Relaxed structures from a DFT study of interstitial Ag in ZrSiO4 (I41/amd)

They can include metastable forms and reference structures, such as a clean host or a free molecule. Learned potentials proposed many of the starting structures, and made any amorphous part.

A periodic cell (AgO64Si16Zr16, charge +1), relaxed in r2SCAN with forces of up to 0.34 eV/Å left:
97
Lattice="6.6226 -6.6226 5.988 6.6226 6.6226 5.988 -6.6226 -6.6226 5.988" pbc="T T T"
Ag 1.585 0.063 2.227
O 1.228 -1.988 2.727
O -1.207 -1.679 2.65
Si -0.025 -1.739 3.76
Zr 3.389 1.717 3.778
O 3.321 -0.442 4.134
O 3.393 -2.887 4.175
O 0.046 -0.436 4.738
O -0.074 -2.897 4.874
Zr 0.006 -4.974 5.237
Si 3.324 -1.649 5.233
O 4.504 -4.959 5.636
O -2.073 -4.898 5.603
O 2.096 1.646 5.628
O -4.531 -5.015 5.739
O 2.081 -4.965 5.661
O 4.526 1.659 5.667
O 2.088 -1.671 6.285
O 4.535 -1.614 6.309
Si 3.301 -4.965 6.732
Si -3.229 -4.942 6.718
Zr 0.001 -1.655 6.745
Zr 6.625 -1.608 6.718
Si 3.293 1.65 6.734
Zr 6.558 4.885 6.696
O 6.526 -3.658 7.106
O 6.584 2.851 7.124
O -0.018 -6.185 7.166
O 6.343 -6.074 7.169
O -0.002 -3.743 7.178
O 6.63 0.443 7.156
O -2.98 -6.192 7.755
O 3.304 -6.185 7.804
O -3.29 -3.757 7.824
O 3.306 -3.743 7.8
O 3.293 0.434 7.807
O 3.292 2.876 7.797
Zr -3.157 -8.436 8.23
Zr 3.313 -8.275 8.241
Si -0.002 -4.964 8.234
Si 6.44 -4.784 8.232
Zr 3.311 -1.657 8.23
Si 6.619 1.656 8.23
O -1.159 -8.312 8.65
O 1.251 -8.259 8.648
O 5.397 -1.65 8.665
O -1.224 -1.637 8.665
O 1.222 -1.64 8.656
O 7.838 -1.649 8.659
O 1.213 -4.975 9.307
O -1.198 -4.931 9.339
O 7.732 -4.699 9.293
O 5.397 1.655 9.285
O 7.84 1.674 9.298
O 5.316 -4.868 9.359
Si 0.052 -8.278 9.73
Zr 3.265 -4.97 9.745
Si 0.003 -1.638 9.726
Si 6.619 -1.645 9.732
Zr 9.927 1.633 9.738
Zr 3.311 1.653 9.72
O 3.304 -9.503 10.152
O 3.319 -7.061 10.155
O 3.272 -2.879 10.154
O 9.944 -2.864 10.157
O 3.324 -0.436 10.178
O 9.927 -0.436 10.157
O 0.035 -9.495 10.786
O 0.009 -7.049 10.786
O -0.007 -2.87 10.795
O 6.614 -2.851 10.825
O 0.008 -0.445 10.835
O 6.62 -0.425 10.803
Zr -0.026 -11.567 11.21
Si 3.315 -8.283 11.225
Zr 0.006 -4.974 11.225
Zr 6.596 -4.943 11.244
Si 3.305 -1.67 11.233
Si 9.921 -1.646 11.225
O 2.081 -4.975 11.665
O 4.526 -5.004 11.666
O 2.093 -8.288 12.295
O 4.534 -8.271 12.3
O 2.093 -1.67 12.327
O 4.544 -1.735 12.289
O 8.712 -1.651 12.296
O 11.139 -1.67 12.293
Si 3.309 -5.019 12.723
Zr 6.642 -1.651 12.71
O 6.635 -6.187 13.133
O 6.641 -3.752 13.154
O 3.288 -6.219 13.804
O 3.345 -3.809 13.803
Zr 3.306 -8.278 14.21
Si 6.632 -4.978 14.221
O 5.407 -4.986 15.289
O 7.842 -4.98 15.308

A periodic cell (AgO64Si16Zr16, charge +3), relaxed in r2SCAN with forces of up to 0.37 eV/Å left:
97
Lattice="6.6226 -6.6226 5.988 6.6226 6.6226 5.988 -6.6226 -6.6226 5.988" pbc="T T T"
O 1.257 -1.764 2.6
O -1.19 -1.938 2.768
Zr 3.357 1.648 3.734
Si 0.191 -1.873 3.772
O 3.31 -0.452 4.143
O 3.301 -2.893 4.155
O 0.027 -0.479 4.649
O 0.146 -2.962 4.901
Si 3.315 -1.667 5.223
Zr 0.013 -5.041 5.253
O -4.539 -5.017 5.663
O -2.086 -4.963 5.655
O 2.11 -5.033 5.662
O 4.572 -4.949 5.686
O 2.105 1.617 5.665
O 4.541 1.636 5.659
O 4.533 -1.68 6.297
O 2.079 -1.622 6.285
Zr 6.689 4.883 6.649
Si -3.306 -4.976 6.727
Si 3.326 -4.961 6.719
Zr 6.634 -1.607 6.698
Si 3.328 1.604 6.724
Zr 0.008 -1.703 6.793
O 6.758 -3.683 7.054
O 6.63 0.443 7.147
O -0.006 -6.21 7.157
O 0 -3.769 7.184
O 6.607 2.866 7.153
O 6.647 -6.165 7.279
O -3.311 -6.194 7.804
O 3.355 -6.204 7.815
O -3.317 -3.75 7.795
O 3.246 -3.757 7.807
O 3.345 0.41 7.805
O 3.302 2.825 7.794
Zr 3.14 -8.433 8.18
Zr -3.263 -8.294 8.207
Si -0.03 -4.994 8.226
Si 6.808 -4.787 8.17
Zr 3.328 -1.644 8.202
Si 6.635 1.644 8.236
O -1.223 -8.277 8.63
O 1.183 -8.263 8.625
O -1.206 -1.656 8.65
O 5.418 -1.685 8.63
O 7.859 -1.663 8.649
O 1.232 -1.645 8.657
Ag 5.246 -6.635 8.988
O 5.436 -4.707 9.195
O -1.223 -4.988 9.312
O 1.184 -5.005 9.309
O 7.877 -4.885 9.344
O 7.861 1.647 9.292
O 5.419 1.663 9.31
Si -0.028 -8.272 9.714
Si 6.633 -1.662 9.703
Si 0.009 -1.648 9.724
Zr 3.328 1.622 9.736
Zr 9.946 1.64 9.703
Zr 3.14 -4.835 9.764
O 3.243 -9.512 10.132
O 3.313 -7.066 10.127
O 3.304 -2.847 10.143
O 3.344 -0.431 10.131
O 9.982 -2.886 10.162
O 9.972 -0.443 10.157
O 0.001 -9.499 10.753
O -0.005 -7.055 10.783
O 0.021 -2.886 10.786
O 6.615 -2.884 10.788
O 6.628 -0.463 10.793
O -0.001 -0.449 10.828
Zr 0.014 -11.564 11.146
Si 3.312 -8.306 11.22
Zr -0.024 -4.987 11.233
Si 9.973 -1.662 11.226
Si 3.329 -1.625 11.212
Zr 6.688 -4.895 11.289
O 4.539 -4.998 11.57
O 2.09 -4.939 11.654
O 4.572 -8.31 12.241
O 2.103 -8.25 12.285
O 4.544 -1.658 12.277
O 8.714 -1.696 12.275
O 2.105 -1.639 12.269
O 11.162 -1.654 12.356
Si 3.349 -4.983 12.7
Zr 6.597 -1.654 12.696
O 6.624 -6.197 13.092
O 6.645 -3.758 13.14
O 3.342 -6.203 13.768
O 3.366 -3.758 13.763
Zr 3.319 -8.283 14.216
Si 6.633 -4.999 14.199
O 5.419 -4.993 15.273
O 7.856 -5.003 15.265

A periodic cell (AgO64Si16Zr16, charge -1), relaxed in r2SCAN with forces of up to 0.23 eV/Å left:
97
Lattice="6.6226 -6.6226 5.988 6.6226 6.6226 5.988 -6.6226 -6.6226 5.988" pbc="T T T"
O 1.238 -1.805 2.67
O -1.214 -1.66 2.679
Si 0.025 -1.694 3.741
Zr 3.282 1.699 3.758
O 3.229 -2.798 4.104
O 3.283 -0.4 4.15
O 0.03 -2.895 4.835
O 0.048 -0.46 4.795
Si 3.307 -1.628 5.226
Zr 0.178 -4.976 5.282
O 4.484 -4.493 5.398
O -1.915 -4.903 5.649
O -4.345 -4.795 5.64
O 2.25 -5.079 5.715
O 2.112 1.664 5.668
O 4.54 1.663 5.671
O 2.113 -1.671 6.328
O 4.547 -1.623 6.273
Si -3.106 -4.844 6.712
Zr 0.021 -1.652 6.737
Zr 6.641 -1.67 6.741
Si 3.323 1.649 6.749
Zr 6.462 4.846 6.717
Si 3.637 -5.05 6.765
Ag -5.27 -6.388 7.121
O 5.274 -5.744 7.052
O 0.027 -6.194 7.203
O 0.079 -3.744 7.186
O 6.61 -3.673 7.194
O 6.668 0.416 7.163
O 6.635 2.827 7.155
O -3.118 -6.128 7.767
O 3.448 -3.779 7.827
O -3.21 -3.695 7.837
O 3.331 0.419 7.807
O 3.309 2.869 7.819
O 3.094 -6.201 7.891
Zr -3.273 -8.333 8.247
Si 6.449 -5.019 8.16
Zr 3.333 -1.696 8.223
Si 6.649 1.621 8.246
Zr 3.278 -8.243 8.267
Si 0.021 -4.961 8.259
O -1.203 -1.644 8.641
O -1.217 -8.3 8.687
O 1.215 -8.296 8.66
O 1.24 -1.644 8.703
O 5.413 -1.618 8.662
O 7.862 -1.628 8.69
O -1.218 -4.954 9.313
O 7.789 -4.853 9.334
O 5.43 1.638 9.291
O 7.872 1.651 9.316
O 5.395 -4.957 9.423
O 1.208 -4.92 9.359
Si 0.015 -8.276 9.741
Zr 3.305 -4.976 9.734
Si -0.01 -1.64 9.74
Si 6.626 -1.641 9.742
Zr 3.359 1.671 9.729
Zr 9.961 1.702 9.728
O 3.352 -9.471 10.14
O 3.341 -2.876 10.14
O 3.303 -7.049 10.195
O 9.914 -2.853 10.157
O 3.329 -0.426 10.197
O 9.987 -0.417 10.174
O 0.067 -9.478 10.81
O 0.015 -7.045 10.79
O -0.057 -2.88 10.796
O 6.594 -2.845 10.826
O -0.093 -0.444 10.838
O 6.634 -0.421 10.816
Si 3.33 -8.28 11.242
Zr 0.006 -4.979 11.222
Zr 6.636 -4.957 11.201
Si 3.337 -1.678 11.222
Si 9.88 -1.643 11.227
Zr -0.109 -11.541 11.254
O 4.548 -4.979 11.682
O 2.096 -4.944 11.667
O 2.117 -8.287 12.32
O 4.56 -8.279 12.297
O 2.101 -1.755 12.28
O 4.538 -1.671 12.313
O 8.665 -1.651 12.287
O 11.062 -1.703 12.33
Si 3.324 -4.974 12.725
Zr 6.619 -1.663 12.734
O 6.698 -6.202 13.13
O 6.662 -3.751 13.156
O 3.3 -6.193 13.788
O 3.342 -3.755 13.798
Zr 3.326 -8.241 14.232
Si 6.678 -4.989 14.213
O 5.419 -5.02 15.223
O 7.87 -4.992 15.315

A periodic cell (AgO64Si16Zr16, charge -3), relaxed in r2SCAN with forces of up to 0.23 eV/Å left:
97
Lattice="6.6226 -6.6226 5.988 6.6226 6.6226 5.988 -6.6226 -6.6226 5.988" pbc="T T T"
Ag 1.659 0.295 1.5
O 1.228 -1.821 2.684
O -1.213 -1.65 2.677
Si 0.014 -1.7 3.749
Zr 3.3 1.696 3.687
O 3.257 -2.797 4.098
O 3.331 -0.402 4.124
O 0.005 -2.901 4.843
O 0.03 -0.469 4.798
Si 3.305 -1.625 5.211
Zr 0.141 -4.997 5.291
O 4.529 -4.526 5.396
O -1.999 -4.973 5.562
O -4.371 -4.753 5.577
O 2.271 -5.05 5.68
O 2.081 1.635 5.663
O 4.528 1.597 5.742
O 2.093 -1.678 6.298
O 4.526 -1.627 6.282
Si 3.651 -5.065 6.73
Zr -0.006 -1.695 6.749
Zr 6.627 -1.659 6.728
Zr 6.541 4.944 6.741
Si -3.101 -5.022 6.794
Si 3.279 1.621 6.754
O 5.331 -5.805 7.043
O 0.199 -6.224 7.12
O -0.11 -3.795 7.166
O 6.587 -3.685 7.186
O 6.677 0.42 7.176
O 6.621 2.861 7.167
O 3.115 -6.225 7.846
O 3.426 -3.799 7.798
O -3.275 -3.684 7.784
O 3.267 0.393 7.819
O 3.283 2.854 7.816
O -2.01 -5.795 7.929
Zr -3.233 -8.308 8.223
Zr 3.298 -8.27 8.245
Si -0.335 -5.061 8.235
Si 6.415 -5.022 8.178
Zr 3.315 -1.701 8.219
Si 6.644 1.642 8.242
O -1.168 -8.34 8.656
O 1.248 -8.306 8.672
O 1.217 -1.678 8.669
O -1.215 -1.627 8.687
O 5.393 -1.633 8.652
O 7.838 -1.646 8.665
O 1.044 -5.052 9.286
O 5.417 1.634 9.273
O 7.862 1.67 9.321
O 5.311 -4.971 9.408
O 7.682 -4.751 9.395
O -1.217 -4.52 9.568
Si 0.037 -8.278 9.738
Zr 3.174 -4.997 9.676
Si 6.611 -1.655 9.724
Zr 9.966 1.703 9.726
Si 0.006 -1.624 9.758
Zr 3.34 1.665 9.763
O 3.384 -9.455 10.121
O 3.304 -2.901 10.125
O 9.859 -2.85 10.14
O 3.292 -7.048 10.179
O 3.28 -0.469 10.17
O 9.98 -0.421 10.176
O 0.072 -9.474 10.814
O -0.049 -7.042 10.78
O 6.55 -2.831 10.834
O -0.018 -0.399 10.842
O 6.644 -0.426 10.777
O 0.058 -2.796 10.871
Si 3.323 -8.278 11.231
Zr 6.589 -4.958 11.199
Zr -0.03 -4.916 11.226
Si 3.295 -1.7 11.22
Si 9.898 -1.656 11.219
Zr 0.015 -11.55 11.284
O 2.072 -4.953 11.635
O 4.516 -4.988 11.684
O 2.095 -8.27 12.288
O 4.541 -8.259 12.303
O 2.083 -1.822 12.286
O 8.687 -1.686 12.285
O 11.1 -1.719 12.3
O 4.524 -1.649 12.29
Si 3.29 -4.982 12.715
Zr 6.635 -1.646 12.713
O 6.669 -6.228 13.138
O 6.654 -3.765 13.14
O 3.255 -6.205 13.779
O 3.309 -3.762 13.789
Zr 3.308 -8.279 14.224
Si 6.653 -4.999 14.202
O 5.403 -5.022 15.21
O 7.851 -4.986 15.293

A periodic cell (AgO64Si16Zr16, charge -2, atomic moments summing to 0.8 μB), relaxed in r2SCAN with forces of up to 0.21 eV/Å left:
97
Lattice="6.6226 -6.6226 5.988 6.6226 6.6226 5.988 -6.6226 -6.6226 5.988" pbc="T T T"
Ag 1.899 0.18 1.726
O 1.233 -1.807 2.744
O -1.222 -1.665 2.675
Zr 3.388 1.697 3.681
Si -0.019 -1.688 3.76
O 3.365 -0.447 4.109
O 3.379 -2.884 4.179
O -0.051 -2.883 4.849
O -0.018 -0.432 4.787
Zr 0 -4.975 5.243
Si 3.313 -1.633 5.217
O -2.094 -4.966 5.546
O 2.097 -4.921 5.614
O 4.516 -4.942 5.646
O -4.484 -4.809 5.62
O 2.059 1.635 5.653
O 4.52 1.572 5.747
O 2.066 -1.646 6.262
O 4.509 -1.619 6.317
Si 3.287 -4.957 6.708
Zr -0.028 -1.691 6.748
Zr 6.609 -1.605 6.712
Si 3.259 1.63 6.743
Zr 6.637 4.944 6.735
Si -3.151 -5.028 6.813
O 0.21 -6.197 7.087
O 6.528 -3.657 7.148
O 6.358 -6.062 7.201
O -0.145 -3.776 7.152
O 6.645 0.42 7.179
O 6.612 2.846 7.161
O 3.272 -6.182 7.772
O -3.304 -3.665 7.761
O 3.237 -3.736 7.77
O 3.228 0.422 7.837
O 3.28 2.869 7.8
O -1.974 -5.737 7.914
Zr -3.173 -8.417 8.227
Zr 3.34 -8.283 8.212
Si -0.338 -5.045 8.215
Zr 3.29 -1.651 8.226
Si 6.616 1.645 8.237
Si 6.417 -4.817 8.266
O -1.131 -8.311 8.625
O 1.202 -1.672 8.633
O 7.819 -1.658 8.638
O 1.277 -8.274 8.674
O -1.23 -1.613 8.697
O 5.377 -1.633 8.657
O 1.06 -5.064 9.249
O 5.23 -4.875 9.338
O 7.656 -4.807 9.337
O 5.386 1.635 9.278
O 7.835 1.667 9.306
O -1.182 -4.496 9.578
Si 0.053 -8.257 9.726
Zr 3.133 -4.978 9.685
Si 6.607 -1.651 9.714
Si 0.014 -1.618 9.744
Zr 9.929 1.642 9.733
Zr 3.289 1.666 9.76
O 3.351 -9.467 10.126
O 3.309 -7.042 10.138
O 3.339 -2.9 10.089
O 9.865 -2.845 10.144
O 3.247 -0.473 10.192
O 9.911 -0.418 10.165
O 0.004 -9.469 10.794
O -0.045 -7.03 10.778
O 6.587 -2.845 10.811
O 0.062 -0.375 10.797
O 6.636 -0.424 10.765
O 0.088 -2.792 10.85
Zr 0.028 -11.546 11.22
Si 3.311 -8.264 11.211
Zr 6.575 -4.954 11.23
Zr -0.035 -4.893 11.238
Si 3.316 -1.733 11.222
Si 9.921 -1.647 11.22
O 2.068 -4.991 11.632
O 4.506 -4.983 11.673
O 2.071 -8.251 12.256
O 4.52 -8.24 12.295
O 2.154 -2.015 12.288
O 4.563 -1.656 12.276
O 8.712 -1.675 12.294
O 11.134 -1.637 12.28
Si 3.282 -5.012 12.712
Zr 6.66 -1.618 12.7
O 6.619 -3.749 13.139
O 6.604 -6.201 13.155
O 3.259 -6.222 13.788
O 3.319 -3.828 13.825
Zr 3.295 -8.294 14.217
Si 6.61 -4.968 14.209
O 5.398 -4.963 15.291
O 7.825 -4.94 15.282

A periodic cell (AgO64Si16Zr16, atomic moments summing to 0.8 μB), relaxed in r2SCAN with forces of up to 0.34 eV/Å left:
97
Lattice="6.6226 -6.6226 5.988 6.6226 6.6226 5.988 -6.6226 -6.6226 5.988" pbc="T T T"
O 1.191 -1.834 2.701
O -1.25 -1.701 2.695
Si -0.018 -1.692 3.756
Zr 3.354 1.695 3.756
O 3.276 -0.42 4.137
O 3.315 -2.87 4.202
O -0.001 -0.432 4.788
O -0.026 -2.877 4.863
Zr 0.038 -4.96 5.237
Si 3.295 -1.62 5.238
O 4.506 -4.909 5.627
O -2.022 -4.83 5.593
O 2.089 -4.966 5.67
O -4.451 -4.773 5.698
O 4.522 1.639 5.673
O 2.089 1.665 5.656
O 2.08 -1.627 6.316
O 4.525 -1.605 6.302
Si 3.313 -4.95 6.731
Si -3.14 -4.766 6.733
Zr -0.011 -1.641 6.747
Zr 6.622 -1.631 6.733
Si 3.298 1.659 6.741
Zr 6.52 4.848 6.742
Ag -4.857 -6.605 7.034
O 6.592 2.808 7.143
O 0.006 -6.164 7.171
O 6.26 -6.106 7.187
O -0.008 -3.727 7.187
O 6.614 -3.709 7.156
O 6.653 0.414 7.162
O 3.323 -6.162 7.808
O -2.92 -5.991 7.823
O 3.316 -3.725 7.782
O -3.258 -3.618 7.842
O 3.292 0.449 7.827
O 3.298 2.882 7.809
Zr -3.259 -8.364 8.249
Zr 3.303 -8.261 8.241
Si 0.009 -4.949 8.249
Zr 3.309 -1.645 8.228
Si 6.626 1.62 8.238
Si 6.534 -4.897 8.254
O -1.188 -8.264 8.658
O 1.233 -8.259 8.666
O 1.22 -1.666 8.683
O -1.223 -1.586 8.666
O 5.403 -1.624 8.652
O 7.838 -1.643 8.671
O 7.831 -4.975 9.248
O 1.239 -4.95 9.306
O 5.402 1.627 9.29
O 7.842 1.657 9.311
O -1.179 -4.922 9.358
O 5.382 -4.869 9.373
Si 0.017 -8.258 9.733
Zr 3.305 -4.959 9.734
Si -0.01 -1.63 9.744
Si 6.613 -1.644 9.736
Zr 3.321 1.682 9.727
Zr 9.931 1.673 9.735
O 3.302 -9.468 10.146
O 3.421 -2.882 10.07
O 3.316 -7.037 10.153
O 9.909 -2.851 10.176
O 3.253 -0.432 10.226
O 9.916 -0.408 10.173
O -0.009 -9.479 10.799
O 0.008 -7.041 10.8
O -0.101 -2.873 10.787
O 6.626 -2.866 10.807
O 0.025 -0.417 10.831
O 6.603 -0.426 10.809
Zr -0.058 -11.542 11.204
Si 3.308 -8.253 11.228
Zr 0.009 -4.96 11.225
Zr 6.621 -4.964 11.238
Si 3.315 -1.738 11.209
Si 9.889 -1.632 11.237
O 2.1 -4.962 11.648
O 4.539 -4.964 11.675
O 2.08 -2.103 12.187
O 2.085 -8.251 12.295
O 4.529 -8.245 12.297
O 4.519 -1.656 12.3
O 8.675 -1.623 12.306
O 11.091 -1.64 12.315
Si 3.312 -4.965 12.726
Zr 6.608 -1.639 12.73
O 6.644 -6.173 13.153
O 6.634 -3.735 13.163
O 3.288 -6.178 13.799
O 3.359 -3.789 13.841
Zr 3.306 -8.208 14.241
Si 6.637 -4.958 14.229
O 5.41 -4.968 15.298
O 7.842 -4.954 15.322

A periodic cell (AgO64Si16Zr16, charge +2, atomic moments summing to 0.9 μB), relaxed in r2SCAN with forces of up to 0.33 eV/Å left:
97
Lattice="6.6226 -6.6226 5.988 6.6226 6.6226 5.988 -6.6226 -6.6226 5.988" pbc="T T T"
O 1.261 -1.741 2.615
O -1.168 -2.007 2.738
Zr 3.35 1.646 3.735
Si 0.16 -1.859 3.766
O 3.318 -0.451 4.148
O 3.31 -2.891 4.156
O 0.041 -0.501 4.704
O 0.152 -2.964 4.895
Zr 0.015 -5.03 5.246
Si 3.32 -1.668 5.226
O -4.523 -5.009 5.65
O 2.105 -5.015 5.646
O -2.079 -4.965 5.655
O 4.562 -4.955 5.692
O 2.104 1.619 5.661
O 4.542 1.637 5.66
O 4.543 -1.68 6.296
O 2.096 -1.633 6.299
Si -3.301 -4.976 6.725
Si 3.309 -4.966 6.721
Zr 6.637 -1.619 6.702
Si 3.324 1.606 6.723
Zr 6.679 4.896 6.675
Zr 0.013 -1.689 6.766
O 6.771 -3.682 7.056
O 6.629 0.435 7.147
O 6.638 2.853 7.132
O 0.005 -6.208 7.159
O 6.658 -6.145 7.236
O -0.001 -3.764 7.181
O -3.305 -6.194 7.8
O 3.288 -6.202 7.807
O -3.31 -3.752 7.795
O 3.245 -3.754 7.803
O 3.344 0.409 7.803
O 3.294 2.826 7.792
Zr 3.166 -8.419 8.189
Zr -3.272 -8.291 8.21
Si -0.024 -4.987 8.226
Si 6.778 -4.794 8.179
Zr 3.328 -1.649 8.205
Si 6.638 1.645 8.228
O -1.222 -8.276 8.633
O 1.185 -8.285 8.621
O -1.206 -1.654 8.643
O 5.42 -1.683 8.638
O 7.863 -1.664 8.656
O 1.231 -1.644 8.655
Ag 5.203 -6.634 8.99
O 5.455 -4.636 9.214
O -1.224 -4.99 9.307
O 1.185 -4.981 9.314
O 7.881 -4.908 9.332
O 7.864 1.643 9.284
O 5.42 1.661 9.3
Si -0.022 -8.279 9.713
Si 6.637 -1.666 9.711
Si 0.007 -1.648 9.72
Zr 3.328 1.628 9.732
Zr 9.948 1.641 9.708
Zr 3.164 -4.847 9.752
O 3.246 -9.514 10.135
O 3.262 -7.066 10.135
O 3.294 -2.847 10.144
O 3.344 -0.431 10.134
O 9.984 -2.886 10.161
O 9.967 -0.443 10.156
O 0 -9.503 10.756
O 0.006 -7.058 10.78
O 0.011 -2.881 10.787
O 6.641 -2.874 10.808
O -0.002 -0.451 10.824
O 6.628 -0.457 10.791
Zr 0.017 -11.577 11.172
Si 3.301 -8.301 11.217
Zr -0.017 -4.983 11.229
Si 9.97 -1.662 11.225
Si 3.325 -1.628 11.214
Zr 6.678 -4.914 11.265
O 4.537 -4.998 11.574
O 2.095 -4.941 11.65
O 4.561 -8.307 12.239
O 2.103 -8.262 12.297
O 4.543 -1.659 12.277
O 8.719 -1.698 12.278
O 2.104 -1.64 12.273
O 11.16 -1.65 12.351
Si 3.347 -4.982 12.7
Zr 6.605 -1.66 12.696
O 6.622 -6.194 13.099
O 6.635 -3.762 13.139
O 3.341 -6.202 13.769
O 3.365 -3.758 13.765
Zr 3.324 -8.284 14.214
Si 6.63 -4.997 14.204
O 5.418 -4.993 15.281
O 7.855 -5.002 15.269

A periodic cell (AgO64Si16Zr16, charge -5), relaxed in r2SCAN with forces of up to 0.22 eV/Å left:
97
Lattice="6.6226 -6.6226 5.988 6.6226 6.6226 5.988 -6.6226 -6.6226 5.988" pbc="T T T"
Ag 1.641 0.279 1.494
O -1.224 -1.669 2.693
O 1.203 -2.094 2.759
Zr 3.235 1.659 3.547
Si 0.007 -1.766 3.762
O 3.283 -2.822 4.117
O 3.313 -0.403 4.133
O 0.066 -0.504 4.78
O -0.078 -2.931 4.9
Si 3.3 -1.632 5.202
Zr 0.122 -5.022 5.306
O 4.529 -4.582 5.366
O -2.017 -5.018 5.552
O -4.357 -4.722 5.552
O 2.103 1.625 5.636
O 2.253 -5.055 5.688
O 4.599 1.568 5.867
O 2.083 -1.71 6.289
O 4.508 -1.616 6.29
Si 3.647 -5.086 6.711
Zr 6.624 -1.664 6.719
Si 3.277 1.605 6.749
Si -3.136 -5.004 6.793
Zr -0.012 -1.713 6.759
Zr 6.592 4.891 6.785
O 0.191 -6.242 7.129
O 5.3 -5.802 7.051
O -0.134 -3.817 7.191
O 6.464 -3.615 7.242
O 6.716 0.381 7.194
O 6.676 2.803 7.162
O -3.167 -3.603 7.714
O 3.096 -6.245 7.831
O 3.424 -3.818 7.778
O 3.209 0.377 7.823
O 3.239 2.838 7.82
O -2.019 -5.796 7.902
Zr -3.306 -8.346 8.198
Zr 3.299 -8.289 8.23
Si 6.42 -5.029 8.153
Zr 3.311 -1.712 8.207
Si 6.651 1.607 8.249
Si -0.361 -5.088 8.251
O -1.169 -8.339 8.637
O 1.246 -8.334 8.678
O 1.218 -1.7 8.672
O 7.824 -1.67 8.677
O -1.207 -1.611 8.687
O 5.371 -1.592 8.67
O 5.394 1.62 9.247
O 1.036 -5.057 9.274
O 5.311 -5.025 9.408
O 7.656 -4.736 9.391
O 7.838 1.61 9.363
O -1.248 -4.589 9.594
Si 0.019 -8.301 9.732
Zr 3.168 -5.023 9.651
Si 6.594 -1.668 9.728
Zr 9.957 1.692 9.713
Si 0.008 -1.625 9.769
Zr 3.314 1.644 9.752
O 3.407 -9.467 10.119
O 3.352 -2.932 10.078
O 9.868 -2.875 10.13
O 3.283 -7.066 10.161
O 3.254 -0.497 10.172
O 9.969 -0.441 10.184
O 0.046 -9.489 10.817
O -0.052 -7.057 10.769
O 6.525 -2.853 10.827
O 0.034 -2.824 10.845
O 0.003 -0.4 10.844
O 6.632 -0.449 10.793
Si 3.329 -8.286 11.224
Zr 6.6 -4.984 11.187
Zr -0.043 -4.933 11.234
Si 3.299 -1.752 11.199
Si 9.898 -1.688 11.219
Zr 0.037 -11.569 11.398
O 2.08 -5.001 11.588
O 4.521 -5.007 11.698
O 2.091 -1.992 12.216
O 2.097 -8.296 12.272
O 4.553 -8.203 12.283
O 4.525 -1.678 12.269
O 8.673 -1.715 12.274
O 11.09 -1.728 12.312
Si 3.268 -5.014 12.701
Zr 6.616 -1.67 12.721
O 6.701 -6.243 13.117
O 6.672 -3.787 13.126
O 3.202 -6.237 13.759
O 3.234 -3.813 13.78
Zr 3.301 -8.274 14.229
Si 6.635 -5.019 14.196
O 5.317 -5.058 15.087
O 7.81 -4.998 15.307

A periodic cell (AgO64Si16Zr16, charge -5, atomic moments summing to 1.4 μB), relaxed in r2SCAN with forces of up to 0.25 eV/Å left:
97
Lattice="6.6226 -6.6226 5.988 6.6226 6.6226 5.988 -6.6226 -6.6226 5.988" pbc="T T T"
Ag 1.656 0.316 1.496
O 1.224 -1.952 2.719
O -1.221 -1.655 2.69
Zr 3.267 1.68 3.622
Si 0.021 -1.706 3.748
O 3.268 -2.799 4.109
O 3.343 -0.395 4.154
O 0.05 -0.468 4.795
O -0.026 -2.895 4.869
Si 3.312 -1.627 5.213
Zr 0.133 -4.991 5.3
O 4.534 -4.536 5.377
O -4.339 -4.645 5.53
O -1.99 -4.995 5.556
O 2.269 -5.041 5.686
O 2.102 1.633 5.66
O 4.582 1.586 5.825
O 2.095 -1.689 6.3
O 4.525 -1.626 6.295
Si 3.663 -5.066 6.718
Zr -0.004 -1.695 6.748
Zr 6.629 -1.674 6.733
Si -3.126 -5.058 6.776
Si 3.288 1.619 6.758
Zr 6.571 4.97 6.765
O 5.32 -5.805 7.036
O 0.202 -6.219 7.127
O -0.122 -3.796 7.18
O 6.537 -3.665 7.226
O 6.707 0.403 7.195
O 6.655 2.846 7.163
O -3.224 -3.665 7.742
O 3.11 -6.219 7.84
O 3.434 -3.797 7.788
O 3.243 0.39 7.825
O 3.257 2.857 7.818
O -2.007 -5.805 7.933
Zr -3.26 -8.277 8.201
Zr 3.311 -8.264 8.23
Si -0.351 -5.066 8.25
Si 6.437 -5.059 8.193
Zr 3.315 -1.698 8.218
Si 6.652 1.64 8.242
O -1.153 -8.33 8.652
O 1.259 -8.307 8.683
O 1.216 -1.688 8.668
O 7.832 -1.658 8.676
O -1.212 -1.627 8.672
O 5.386 -1.604 8.665
O 1.044 -5.042 9.28
O 5.41 1.646 9.258
O 7.852 1.658 9.344
O 5.302 -4.995 9.414
O 7.651 -4.644 9.44
O -1.223 -4.535 9.589
Si 0.038 -8.277 9.743
Zr 3.18 -4.991 9.668
Si 6.604 -1.649 9.732
Zr 9.97 1.716 9.716
Si 0 -1.628 9.755
Zr 3.326 1.679 9.764
O 3.423 -9.431 10.102
O 3.336 -2.893 10.098
O 9.865 -2.842 10.13
O 3.286 -7.038 10.179
O 3.264 -0.468 10.172
O 9.975 -0.415 10.174
O 0.07 -9.465 10.826
O -0.041 -7.037 10.783
O -0.031 -0.394 10.814
O 6.649 -0.415 10.778
O 0.045 -2.8 10.859
O 6.51 -2.809 10.854
Si 3.33 -8.271 11.224
Zr -0.036 -4.905 11.236
Zr 6.605 -4.946 11.195
Si 3.29 -1.706 11.22
Si 9.896 -1.654 11.213
Zr 0.046 -11.565 11.347
O 2.082 -4.964 11.612
O 4.523 -4.976 11.699
O 2.087 -1.948 12.248
O 2.101 -8.281 12.28
O 4.549 -8.227 12.291
O 4.532 -1.655 12.277
O 8.676 -1.686 12.273
O 11.088 -1.707 12.304
Si 3.281 -4.982 12.715
Zr 6.623 -1.641 12.726
O 6.693 -6.233 13.132
O 6.68 -3.765 13.138
O 3.225 -6.22 13.761
O 3.276 -3.776 13.793
Zr 3.307 -8.294 14.222
Si 6.646 -5.003 14.198
O 5.351 -5.035 15.129
O 7.831 -4.99 15.297
